Calculated properties

Calculations on BN (boron nitride) (space group F-43m, no. 216) (+1.6% biaxial strain parallel to (110)) with DFT (r2SCAN) yield a volume of 6 Å^3/atom. Experiment gives unstrained BN (F-43m) a volume of 5.91 Å³/atom (diffraction). Calculations on Sb4TeSe5 (space group Cm) with DFT-LDA yield a Debye temperature (elastic) of 232.2 K. Calculations on CsPbGaCl6 (space group P312, no. 149) with DFT (r2SCAN) (remark: without LO-TO splitting) yield a highest phonon wavenumber at q = 0 (without LO–TO splitting) of 273 cm^-1. With SevenNet-l3i5 (machine-learned potential), we obtain for ZnIn2TiO6 (space group R3, no. 146) (uniaxial strain ∥ [0001]: -4.5%) a volume of 12 Å^3/atom.